First-principles data

TiHg2I6 (space group P-1), compare: mixture; RPBE against the same mixture; energy in RPBE above the mixture of its competing phases: 47 meV per atom
CePoO<sub>4</sub> (space group P4/mmm); r2SCAN; formation energy: -2.4 eV/atom
TiNbCo<sub>4</sub>Al<sub>2</sub> (space group R-3m); r2SCAN; density: 7.06 g/cm³; energy above competing phases: 12 meV/atom; cohesive energy: 5.17 eV/atom; states at Fermi level: 0.40 per eV per atom
beta-magnesium hydride (space group Pa-3); r2SCAN; volume: 9 Å³/atom; vs measured: MgH2 (P42/mnm): volume = 10.27 Å³/atom (diffraction)
KReCl6 (space group P42/m); r2SCAN; net magnetic moment: 0.2 μB/atom
LiCrF<sub>4</sub> (space group P2/c); PBE; net magnetic moment: 0.5 μB/atom
KCuMnS<sub>2</sub> (space group I-4m2); r2SCAN; calculated least direct gap: 2.25 eV
CuFeCl<sub>4</sub> (space group I-4); r2SCAN; calculated least direct gap: 0.93 eV
CsSbP<sub>2</sub>S<sub>6</sub> (space group P2<sub>1</sub>); r2SCAN+rVV10; net magnetic moment: 0.0 μB/atom
KLiCdS2 (space group P2/m); r2SCAN+rVV10; formation energy: -1.2 eV/atom
K<sub>2</sub>CaBeF<sub>6</sub> (space group Fm-3m); r2SCAN; net magnetic moment: 0.0 μB/atom
Pb<sub>2</sub>Cl<sub>3</sub>F (space group Cmmm); HSE06; volume: 28 Å³/atom